DFT results

NdCo9Si4 [I4/mcm] was studied in r²SCAN, where its mass density equals 7.63 g/cm³, its E<sub>compound</sub> − E<sub>competing</sub> phases equals -6 meV atom⁻¹ and its density of states at the Fermi level equals 0.38 per eV per atom.
Within r²SCANh, antifluorite Mg<sub>2</sub>C is found to have an enthalpy of formation of 0.16 eV per atom.
Within r²SCAN, the (011) surface of BaGe7N10 [Pc] (remark: may be polar) is found to have a surface formation energy of 1.54 J m⁻².
Within r²SCAN+rVV10, ScPdSi [Pnma] is found to have a compression modulus of 138 GPa.
Sr4IrZn3 [Pmm2] was studied in r²SCAN, where its enthalpy of formation equals -0.26 eV per atom.
Within HSE06, X2-Y2SiO5 [C2/c] is found to have a calculated band gap of 6.48 eV. Measurements on it find an optical gap of 6.69 eV (8 K).
Within the study of adsorption in BEEF-vdW (on RPBE's structures), the (12-31) facet of Zr<sub>2</sub>Ni<sub>12</sub>P<sub>7</sub> [#174] (slab: large) is found to have a BEEF-vdW ensemble uncertainty in the F adsorption energy of 0.21 eV.
The (211) facet of CaPd<sub>4</sub>Sb<sub>2</sub> [#136] was studied in RPBE, where its hydrogen adsorption energy calculated with the RPBE functional equals -0.28 eV, its oxygen adsorption energy calculated with the RPBE functional equals 0.35 eV and its ΔE_H* − ΔE_O* (RPBE) equals -0.63 eV.
monoclinic Y2O3 [C2/m] was studied in r²SCAN for the defects, against the other code's G0W0 band edges, where its p-type Fermi-level pinning energy relative to the G₀W₀ valence band maximum equals 1.46 eV.
MgGeO3 [R3c] was studied in HSE06, where its calculated direct band gap equals 4.71 eV. Experiment gives MgGeO3 (Pbca) an optical gap of 5.68 eV (polycrystal, 295 K, diffuse reflectance).
The (010) facet of Ag<sub>3</sub>SeF<sub>2</sub> [#71] was studied in r²SCAN+rVV10, where its surface formation energy equals 0.50 J m⁻².
Ho<sub>8</sub>CoCu<sub>8</sub>Pb<sub>7</sub> [#42] was studied in r²SCAN, where its mass density equals 10.74 g/cm³, its E<sub>compound</sub> − E<sub>competing</sub> phases equals 121 meV atom⁻¹ and its density of states at the Fermi level equals 0.32 per eV per atom.
The (110) surface of Pr2ScSi2 [P4/mbm] was studied in r²SCAN, where its E<sub>vac</sub> − E<sub>F</sub> equals 2.87 eV.
Within r²SCAN, the (10-1) surface of Pb16Zr15WO48 [P1] is found to have a surface formation energy of 0.86 J m⁻².
Within the study of doping limits (r²SCAN, against HSE06's band edges), PoO2 [Pbca] is found to have an n-type doping limit below the CBM of 0.70 eV and a lowest Fermi level attainable by p-type doping, referenced to the VBM of 1.11 eV.
NdRh2Ge2 [I4/mmm] was studied in r²SCAN (remark: 4f moments left out), where its net magnetic moment μ equals 0.00 μB per atom. When it is measured, the saturation moment per atom is 0.518 μB (in a saturating field, 4.2 K, extraction magnetometry).
Within r²SCAN, the (112) facet of Pd<sub>3</sub>S [#63] is found to have an E<sub>ad</sub> of C using r²SCAN of 2.588 eV, a ΔE_CH<sub>3</sub>* (r2SCAN) of 0.65 eV and a r2SCAN adsorption energy of C relative to that of CH<sub>3</sub> of 1.93 eV.
The (11-20) facet of Y<sub>2</sub>Mn<sub>5</sub>Co<sub>12</sub> [#166] was studied in r²SCAN, where its surface formation energy equals 1.86 J m⁻².
AgIr<sub>2</sub>S<sub>4</sub> [#227] was studied in r²SCAN, where its enthalpy of formation equals -0.43 eV per atom.
YAgTe<sub>2</sub> [#166] was studied in r²SCAN+rVV10, where its calculated band gap equals 1.11 eV.
Na2Se2O7 [P-1] was studied in r²SCAN, where its volume per atom equals 14.0 A^3/atom.
Within RPBE, the (10-11) facet of HoMn<sub>6</sub>Sn<sub>4</sub>Ge<sub>2</sub> [#191] is found to have a surface formation energy of 1.02 J m⁻².
The (201) facet of ErAlGeO<sub>5</sub> [#55] was studied in r²SCAN (remark: with the H2O split), where its adsorption energy E<sub>ads</sub> of H<sub>2</sub>O on a surface metal or metalloid cation equals -1.50 eV and its relative energy of adsorption ΔE<sub>ad</sub>(H<sub>2</sub>O) − ΔE<sub>ad</sub>(NH<sub>3</sub>) at a surface metal or metalloid ion equals -0.23 eV.
KNa2GdBr6 [R3] was studied in r²SCAN+rVV10, where its shear modulus μ equals 7 GPa and its E equals 18 GPa.